DFT results

CuCl2 (space group P4/mmm) by GFN1-xTB (tight binding) -> N(E) within ~0.2 eV of E_F 0.483 states/eV per atom, ⟨v_F⟩ 3.661 10⁵ m/s
Zr6CoGa2 (space group P-62m) by GGA-PBE -> N(E) within ~0.2 eV of E_F 1.187 states/eV per atom
4H-SiC, started as P63mc (form 1) by PBE+D3(BJ) (remark: without LO-TO splitting) -> ω_max(Γ) 917 cm^-1 [observed: SiC (3-layer polytype, F-43m): highest zone-centre phonon 795 cm⁻¹ (Raman)]
orthorhombic ordered AlSeCl₀.₅Br₀.₅ (space group No. 25), -1.2% biaxial strain in the (001) plane by DFT-LDA -> calculated band gap 1.0 eV
Ti2Ru4RhAl3 (space group P4mm), -2.25% biaxial strain in the (110) plane by PW91 -> N(E) within ~0.2 eV of E_F 0.462 states/eV per atom
tetragonal YFe₂Si₂ (space group No. 139), -1% biaxial strain in the (001) plane by PET-OMat-S (machine-learned potential) -> volume per atom 15 A^3/atom
tetragonal ordered Ge₀.₅Sn₀.₅O (space group No. 129) by rev-vdW-DF2 -> calculated band gap 0.5 eV
Pd3Ag3Sn2 (space group R-3m) by GGA-PBE -> crystallographic density D_x 10.14 g/cc, mean nearest-neighbour (NN) spacing 2.769 Å, lattice constant a 4.622 Å, c 23.38 Å, mean radius of the first coordination shell around the silver site 3.022 Å
orthorhombic Ag₂HOI (space group No. 62) by PBE+D4 -> average electron effective mass 0.30 m0
hexagonal TaNb₂N₃ (space group No. 189) by GGA-PBE -> formation energy from the elements -1.1 eV per atom
tetragonal CaTi₂Pb₂ (space group No. 129) by GGA-PBE (remark: doubtful: it includes the strain energy of another functional's geometry) -> formation energy from the elements 0.2 eV per atom
rhombohedral Pb₃HgSeTe₃ (space group No. 160) by GGA-PBE -> average electron effective mass 0.43 m0
monoclinic ordered Sn₀.₅Si₀.₅O₂ (space group No. 4), at 1.5 GPa by GGA-PBE -> longest Si–X distance (X = first-shell neighbor) 1.645 Å, relative volume variation -12.14 %
orthorhombic Ag₅CuSn₂ (space group No. 25), -3% biaxial strain in the (100) plane by revTPSS (remark: doubtful) -> N(E) within ~0.2 eV of E_F 0.238 states/eV per atom
ψ-Au₃In₂ by PBE+D3(BJ) -> calculated band gap 0.0 eV
hexagonal Sc₂TaBiN₄ (space group No. 187), +3% uniaxial strain along [1-100] by GGA-PBE -> mean transverse normal strain -0.705 %
trigonal Bi₂SbS₃ (space group No. 164), at 1 GPa by DFT-LDA (remark: doubtful) -> D(E_F) 0.511 states/eV per atom
rhombohedral LiVO₃ (space group No. 148) by GGA-PBE -> m_h* (harmonic average over directions) 1.885 m0
monoclinic ordered InGa₀.₅Al₀.₅O₃ (space group No. 8) by GGA-PBEsol -> m_h* (harmonic average over directions) 2.574 m0
HfSi3O8 (space group Fmm2) by GGA-PBEsol -> volume per atom 20 A^3/atom
ordered SnS₁.₅Se₀.₅, free-standing 2D crystal by r²SCAN -> calculated band gap 0.7 eV
monoclinic HfTaMoSi₆ (space group No. 3) by r²SCAN -> N(E) within ~0.2 eV of E_F 0.264 states/eV per atom
zinc-blende GaP (space group F-43m) by GGA-PBEsol (remark: without LO-TO splitting) -> ω_max(Γ) 358 cm^-1 [observed: highest zone-centre phonon 367 cm⁻¹ (zinc blende, Raman spectroscopy)]
triclinic Zr₇As₄O₈ (space group No. 2) by r²SCAN -> calculated E_g (direct) 0.772 eV
trigonal ordered Ta₀.₅Nb₀.₅N (space group No. 156) by GGA-PBE -> volume per atom 13 A^3/atom
trigonal PbSi₃Ge₄ (space group No. 156) by rSCAN (remark: doubtful: it includes the strain energy of another functional's geometry) -> formation energy from the elements 0.2 eV per atom
tetragonal KIn₂CP (space group No. 99), -1.5% biaxial strain in the (110) plane by DFT-LDA (remark: doubtful: it relaxed to a cell whose proportions differ from the given one's by over 8%) -> volume per atom 23 A^3/atom
tetragonal Ca₃Zr₃In₂N₂ (space group No. 115) by GGA-PBEsol (remark: doubtful) -> N(E) within ~0.2 eV of E_F 0.467 states/eV per atom
trigonal ordered In₀.₅Ga₀.₁₂₅Sc₀.₃₇₅N (space group No. 156) by GGA-PBEsol -> volume per atom 14 A^3/atom
orthorhombic Mn₂CoNi (space group No. 47), -1% biaxial strain in the (001) plane by GGA-PBEsol -> longest Ni–X distance (X = first-shell neighbor) 2.469 Å, out-of-plane strain normal to (001) 0.587 %
hexagonal Co₅Cu (space group No. 187), +1.5% biaxial strain in the (0001) plane by SevenNet-0 (machine-learned potential) -> strain-induced change in total energy 6.435 meV atom⁻¹, average of the two in-plane principal stresses (tension taken as positive) 6.215 GPa
trigonal ordered CdSe₀.₅Te₀.₅ (space group No. 156), +2.25% biaxial strain in the (0001) plane, other dimensions held by SevenNet-l3i5 (machine-learned potential) -> strain-induced change in total energy 8.626 meV atom⁻¹, average of the two in-plane principal stresses (tension taken as positive) 1.774 GPa